With r2SCAN, we obtain for EuPPd (P63/mmc) an average volume per atom of 21 Å3/atom.
Calculations on CdSSeZn(100) surface (Pmn21) (film thickness 6.1 Å) with HSE06 yield an average nearest-neighbor distance of 2.372 Å, a slab thickness d between the centres of the outermost atoms of 4.341 Å and a shortest interatomic distance of 2.253 Å.
Calculations on C2Ge3(110) surface (Imm2) (film thickness 4.9 Å) with r2SCAN+SOC (remark: doubtful) yield a workfunction of 5.1 eV.
In experiments on undoped BaHgSe2 (Pmc21), the band gap is 1.56 eV (optical diffuse reflectance spectroscopy). Calculations on the Cd_Hg defect (3-fold site) in BaHgSe2 (Pmc21) (12.5% Cd-doped) with HSE06 yield a calculated maximum bandgap in the neighbourhood of the Fermi energy of 1.653 eV and a calculated E_gap (HOMO-LUMO) of 1.653 eV.
With LDA, we obtain for Ba2In4IrPd (Amm2) a density of states within about 0.2 eV of the Fermi energy of 0.469 states/eV per atom.
With HSE06, we obtain for BaCd2Cs2Se4 (C2/m) a formation enthalpy of -1.3 eV per atom.
Calculations on Mg8S6SeTe (I-42m) with PET-MAD-S 1.6+D3(BJ) (machine-learned potential) yield a transverse sound velocity v_t of the polycrystalline aggregate of 2.759 km s⁻¹ and a Debye temperature Θ_D from the average sound velocity of 320.1 K.
Calculations on EuGe4In2Ir4 (I-42m) with PBEsol yield an average volume per atom of 19 Å3/atom.
Calculations on Al2As4Ga3P(010) surface (Cm) (film thickness 6.0 Å) with HISS+SOC yield a calculated band gap of 1.2 eV.
Calculations on a 2D sheet of BrPoSb (P3m1) (2-layer slab) with HISS+SOC (remark: doubtful) yield an ionization energy of 6.6 eV.
With LDA, we obtain for the neutral Cu_i defect in ordered PbS0.2Te0.8 (C2/m) (supercell size: 30 atoms, reference: pure elements) (remark: doubtful: it includes the strain energy of another functional's geometry) a defect formation energy of 0.8 eV.
With r2SCAN+rVV10, we obtain for the neutral V_Fe defect (11-fold site) in ordered Fe5Ga0.5Al2.5 (C2) (supercell size: 32 atoms, reference: pure elements) (remark: doubtful: it includes the strain energy of another functional's geometry) a defect formation energy of 0.2 eV.